DFT results

Crystal  Space group  Case  observed  Theory  Remark  Result
CuAg2TaS2Te2  Cmm2  -  -  DFT (LDA)  doubtful  electron effective mass 1.10 m₀
orthorhombic MnNiP(010) slab  Pnma  thickness t = 3.4 Å  -  DFT (LDA)  -  average DOS within approximately ±0.2 eV of the Fermi level 0.697 states/eV per atom; near-E$_{F}$ spin polarization -4.78 %; largest single-site spin moment (m$_{max}$) 3.667 Bohr magnetons
ZrAl3  C2/m  Hf substituting for Zr, 1 in 8  -  DFT-r2SCAN  -  a 5.645 angstrom; cell length b 5.647 angstrom; c 9.059 angstrom; ⟨d⟩ from the doped site to its 12 NNs 2.891 angstrom; change in cell volume per atom -0.281 %
Sn$_{2}$PbGeSe$_{4}$  -  2D form  -  HSEsol  doubtful  EA 3.2 eV
tetragonal LaScNb$_{2}$O$_{8}$  I-4  -  -  DFT-PBEsol  -  theoretical band gap 3.5 eV
orthorhombic NiGe  Pnma  -  -  DFT-PBE  -  average DOS within approximately ±0.2 eV of the Fermi level 0.291 states/eV per atom
orthorhombic Al$_{3}$InSb$_{2}$As$_{2}$  Pmm2  $\mathrm{V_{In}}$[0] center, 32-atom supercell, referenced to the pure elements  -  PET-OMat-S (machine-learned potential)  -  ΔE$_{f}$ 2.2 eV
orthorhombic AlH$_{3}$ (aluminium hydride)  Pnnm  (010) surface plane, thickness t = 7.3 Å  bulk AlH3 (R-3c): optical gap = 3.72 eV (powder, UV-vis diffuse reflectance absorption edge)  DFT-PBEsol  doubtful: the cells may differ in a second way, such as a distortion that only some of them made, so their differences needn't come from the stated change  theoretical band gap 2.6 eV
trigonal Ti$_{3}$AlN$_{4}$(11-20) slab  P3m1  thickness t = 6.4 Å  -  rev-vdW-DF2  doubtful: it includes the strain energy of another functional's geometry  surface formation energy 1.8 J m⁻²
orthorhombic MgZnO$_{2}$  Pmc2$_{1}$  $\mathrm{Ag_{Zn}}$ center, 1/8 substitution  -  DFT-PBEsol  -  a 3.279 angstrom; cell length b 5.666 angstrom; c 5.184 angstrom; ⟨d⟩ from the doped site to its 4 NNs 2.194 angstrom; change in cell volume per atom 1.786 %
monoclinic Ga$_{5}$AlN$_{6}$  Cm  -  -  HSE06@PBE  -  theoretical largest E$_{g}$ near the Fermi energy 3.301 eV; theoretical HOMO-LUMO energy gap ΔE$_{HL}$ 3.301 eV
AgCuAl  P3m1  -  -  MACE-MPA-0 (machine-learned potential)  -  bulk modulus 94 GPa
tetragonal CoNi$_{2}$Si$_{6}$(100) slab  I4/mmm  thickness t = 5.7 Å  -  DFT (LDA)  -  average DOS within approximately ±0.2 eV of the Fermi level 0.496 states/eV per atom
orthorhombic NaBiS$_{2}$ (sodium bismuth disulfide)  Fdd2  -  -  DFT-r2SCAN  doubtful: it includes the strain energy of another functional's geometry  heat of formation -0.9 eV atom⁻¹
CuGaS2  Pmn21  (100) surface, 5.7 Å film  bulk CuGaS2 (I-42d): band gap = 2.4 eV  PW91  -  theoretical band gap 1.1 eV
trigonal Pb$_{2}$CdS$_{2}$Se  P3m1  $\mathrm{V_{S}}$[0] center (next to 3 Cd and 3 Pb), 24-atom supercell, referenced to the pure elements  -  PET-MAD-S 1.6 (machine-learned potential)  -  ΔE$_{f}$ 2.9 eV
zircon lutetium vanadate(110) slab  -  thickness t = 7.5 Å  LuVO4 (I41/amd): optical gap = 3.76 eV (at an unstated temperature, by optical absorption, on a single crystal)  r2SCAN+rVV10  -  theoretical E$_{g}$ (direct) 3.012 eV
trigonal PbSn$_{2}$SSe$_{2}$(10-10) slab  P-3m1  thickness t = 7.3 Å  -  DFT-PBEsol  -  surface formation energy 0.4 J m⁻²
orthorhombic InBr (indium monobromide)  Cmcm  2D form, 2 monolayers  -  HSE06@PBE  -  EA 2.8 eV
monoclinic ScInN$_{2}$  P2/m  $\mathrm{O_{N}}$ center (site 3 of 4), 1/12 substitution  -  SevenNet-0 (machine-learned potential)  -  substitution energy E$_{sub}$ -2.1 eV
HfTe2  P-3m1  sheet, 1 layer  -  optB88-vdW  doubtful  WF 4.9 eV
M'-YTaO4  P2/c  Hf substituting for Y, 25% Hf  -  DFT-PBEsol  doubtful  change in cell volume per atom -3.058 %
Sc3In2N5  C2/m  (100) surface, 14.0 Å film  -  DFT-PBEsol  -  theoretical E$_{g}$ (direct) 0.258 eV
orthorhombic Mg$_{2}$Cd$_{2}$SnSiO$_{8}$  Imm2  -  -  DFT-PBEsol  -  electron effective mass 0.26 m₀
tetragonal CoCuAl(110) slab  I4mm  thickness t = 8.0 Å  -  WC  doubtful: it includes the strain energy of another functional's geometry  surface formation energy 2.2 J m⁻²
orthorhombic PbF$_{2}$ (lead difluoride)  Immm  $\mathrm{Cu_{Pb}}$ center, +1.6% biaxial strain in the (110) plane, 1/8 doping  -  DFT-PBEsol  -  a 4.003 angstrom; cell length b 4.234 angstrom; c 5.988 angstrom; ⟨d⟩ from the doped site to its 8 NNs 2.458 angstrom; change in cell volume per atom -2.083 %
monoclinic GaAlN$_{2}$(010) slab  Cm  thickness t = 4.8 Å  -  PBE0@PBE  -  theoretical band gap 3.5 eV
rhombohedral Ge$_{3}$Si(11-20) slab  R3m  H-terminated 5.9 Å slab  -  HSE06@PBE  -  theoretical E$_{g}$ (direct) 2.110 eV
wurtzite GaP  P63mc  neutral P vacancy, 36-atom cell, Ga-rich  -  MACE-MPA-0 (machine-learned potential)  -  ΔE$_{f}$ 1.9 eV
monoclinic Sc$_{2}$GaAl$_{3}$N$_{6}$(100) slab  C2/m  thickness t = 9.1 Å  -  DFT-PBE  -  surface formation energy 2.3 J m⁻²
rhombohedral AgAsO$_{3}$  R-3c  -  -  DFT-r2SCAN  -  heat of formation -0.7 eV atom⁻¹
trigonal CdSnMoO$_{6}$  P312  -  -  DFT-PBE  -  a 5.340 angstrom; c 4.852 angstrom